DFT results

When LiSrAlF6 (P-31c) is measured, the Young's modulus is 109 GPa (trigonal, 300 K).
Task: estimate the vdW-DF2 result for LiSrAlF6 (LiSAF) (P-31c, No. 163).
Answer: polycrystalline shear modulus G 30.3 GPa, isotropic modulus of elasticity E 78.0 GPa, isotropic transverse contraction ratio 0.285, single-crystal elastic constant C11 98.7 GPa, single-crystal elastic constant C12 36.6 GPa and single-crystal elastic constant C13 44.3 GPa

In the lab, CeSn3 (Pm-3m) shows a Young's modulus of 69 GPa (nanoindentation) and a C11 of 81 GPa.
Q: What does rev-vdW-DF2 give for CeSn3 (Pm-3m, No. 221)?
A: The polycrystalline shear modulus G is 34.2 GPa, the isotropic modulus of elasticity E is 86.5 GPa, the isotropic transverse contraction ratio is 0.264, the single-crystal elastic constant C11 is 91.7 GPa, the single-crystal elastic constant C12 is 46.0 GPa and the single-crystal elastic constant C13 is 46.0 GPa.

In the lab, Cu6Sn5 (C2/c) shows a shear modulus of 35.9 GPa (ultrasonic pulse-echo), a Young's modulus of 94.4 GPa (ultrasonic pulse-echo) and a Poisson's ratio of 0.31 (ultrasonic pulse-echo).
Q: What does r2SCAN+rVV10 give for Cu6Sn5 (C2/c)?
A: The polycrystalline shear modulus G is 44.8 GPa, the isotropic modulus of elasticity E is 117 GPa, the isotropic transverse contraction ratio is 0.303, the single-crystal elastic constant C11 is 169 GPa, the single-crystal elastic constant C12 is 67.3 GPa and the single-crystal elastic constant C13 is 63.3 GPa.

Experimentally, Mn3Al2Si3O12 (Ia-3d) has a shear modulus of 93.35 GPa (garnet, 298 K, Hill average from single-crystal constants, resonance), a Poisson's ratio of 0.274 (garnet, 298 K, Hill average from single-crystal constants, resonance), a C11 of 310 GPa (295 K, Brillouin scattering) and a C12 of 113.5 GPa (spessartite, garnet, single crystal, 298 K, 95 mol% spessartite).
Q: What does DFT (PBE) give for Mn3Al2Si3O12 (Ia-3d, No. 230)?
A: The polycrystalline shear modulus G is 79.8 GPa, the isotropic modulus of elasticity E is 205 GPa, the isotropic transverse contraction ratio is 0.283, the single-crystal elastic constant C11 is 268 GPa, the single-crystal elastic constant C12 is 102 GPa and the single-crystal elastic constant C13 is 102 GPa.

Experiment gives HgSe (F-43m) a shear modulus of 14.8 GPa (isotropic average of measured elastic constants), a Poisson's ratio of 0.361 (isotropic average of measured elastic constants), a C11 of 62.2 GPa (ultrasonic wave velocities) and a C12 of 43.1 GPa (at 300 K, by pulse-echo sound-velocity measurements).
Task: estimate the rev-vdW-DF2 result for zinc-blende mercury selenide.
Answer: polycrystalline shear modulus G 12.0 GPa, isotropic modulus of elasticity E 33.0 GPa, isotropic transverse contraction ratio 0.380, single-crystal elastic constant C11 54.0 GPa, single-crystal elastic constant C12 42.0 GPa and single-crystal elastic constant C13 42.0 GPa

In experiments on ZrSi2 (Cmcm), the Young's modulus is 270 GPa (orthorhombic) and the Poisson's ratio is 0.22.
Task: estimate the revPBE+D3 result for ZrSi2 (zirconium disilicide) (Cmcm, No. 63).
Answer: polycrystalline shear modulus G 112 GPa, isotropic modulus of elasticity E 266 GPa, isotropic transverse contraction ratio 0.186, single-crystal elastic constant C11 266 GPa, single-crystal elastic constant C12 86.2 GPa and single-crystal elastic constant C13 106 GPa

In experiments on Cu3SbSe4 (I-42m), the shear modulus is 19 GPa (298 K), the Young's modulus is 53 GPa (298 K) and the Poisson's ratio is 0.3 (polycrystal, 96.6% dense, 295 K, from measured sound velocities).
Task: estimate the DFT (PBEsol) result for permingeatite (Cu3SbSe4).
Answer: polycrystalline shear modulus G 21.6 GPa, isotropic modulus of elasticity E 58.6 GPa, isotropic transverse contraction ratio 0.359, single-crystal elastic constant C11 88.4 GPa, single-crystal elastic constant C12 60.4 GPa and single-crystal elastic constant C13 59.8 GPa

Task: estimate the DFT-LDA result for BaZnF4 (barium zinc fluoride) (Cmc21, No. 36).
Answer: polycrystalline shear modulus G 28.1 GPa, isotropic modulus of elasticity E 74.0 GPa, isotropic transverse contraction ratio 0.317, single-crystal elastic constant C11 160 GPa, single-crystal elastic constant C12 52.1 GPa and single-crystal elastic constant C13 75.2 GPa

Task: estimate the DFT (PBEsol) result for hexagonal holmium manganite (P63cm, No. 185).
Answer: polycrystalline shear modulus G 75.4 GPa, isotropic modulus of elasticity E 197 GPa, isotropic transverse contraction ratio 0.308, single-crystal elastic constant C11 230 GPa, single-crystal elastic constant C12 114 GPa and single-crystal elastic constant C13 135 GPa

Q: What does DFT (PBE) give for AuGa2 (Fm-3m)?
A: The polycrystalline shear modulus G is 17.1 GPa, the isotropic modulus of elasticity E is 47.4 GPa, the isotropic transverse contraction ratio is 0.384, the single-crystal elastic constant C11 is 82.8 GPa, the single-crystal elastic constant C12 is 61.1 GPa and the single-crystal elastic constant C13 is 61.1 GPa.

Task: estimate the r2SCANh result for beta-HfB2O5.
Answer: polycrystalline shear modulus G 151 GPa, isotropic modulus of elasticity E 376 GPa, isotropic transverse contraction ratio 0.245, single-crystal elastic constant C11 430 GPa, single-crystal elastic constant C12 150 GPa and single-crystal elastic constant C13 113 GPa

Q: What does DFT (r2SCAN) give for YCu2 (Imma, No. 74)?
A: The polycrystalline shear modulus G is 18.7 GPa, the isotropic modulus of elasticity E is 52.3 GPa, the isotropic transverse contraction ratio is 0.400, the single-crystal elastic constant C12 is 63.2 GPa, the single-crystal elastic constant C13 is 94.8 GPa and the single-crystal elastic constant C44 is 13.8 GPa.

Task: estimate the hybrid DFT (HSE06) result for NaCl-type lanthanum monotelluride.
Answer: polycrystalline shear modulus G 22.8 GPa, isotropic modulus of elasticity E 60.8 GPa, isotropic transverse contraction ratio 0.333, single-crystal elastic constant C11 152 GPa, single-crystal elastic constant C12 14.6 GPa and single-crystal elastic constant C13 14.6 GPa

In experiments on Tl3AsSe3 (R3m), the C11 is 33.9 GPa (acoustic velocity).
Task: estimate the rVV10 result for Tl3AsSe3 (thallium arsenic selenide) (R3m, No. 160).
Answer: polycrystalline shear modulus G 6.16 GPa, isotropic modulus of elasticity E 17.0 GPa, isotropic transverse contraction ratio 0.383, single-crystal elastic constant C11 31.4 GPa, single-crystal elastic constant C12 19.3 GPa and single-crystal elastic constant C13 21.3 GPa

Experimentally, CuInSe2 (I-42d) has a shear modulus of 21.81 GPa (polycrystal, 295 K, from pulse-echo speeds of sound), a Young's modulus of 58.94 GPa (polycrystal, 295 K, from pulse-echo speeds of sound) and a Poisson's ratio of 0.35 (polycrystal, 295 K, from pulse-echo speeds of sound).
Task: estimate the LAK result for chalcopyrite copper indium diselenide (I-42d, No. 122).
Answer: polycrystalline shear modulus G 23.4 GPa, isotropic modulus of elasticity E 61.6 GPa, isotropic transverse contraction ratio 0.316, single-crystal elastic constant C11 76.5 GPa, single-crystal elastic constant C12 44.1 GPa and single-crystal elastic constant C13 46.5 GPa

Q: What does HSE06+D3 give for post-perovskite CaPtO3?
A: The polycrystalline shear modulus G is 89.4 GPa, the isotropic modulus of elasticity E is 231 GPa, the isotropic transverse contraction ratio is 0.292, the single-crystal elastic constant C11 is 415 GPa, the single-crystal elastic constant C12 is 110 GPa and the single-crystal elastic constant C13 is 75.1 GPa.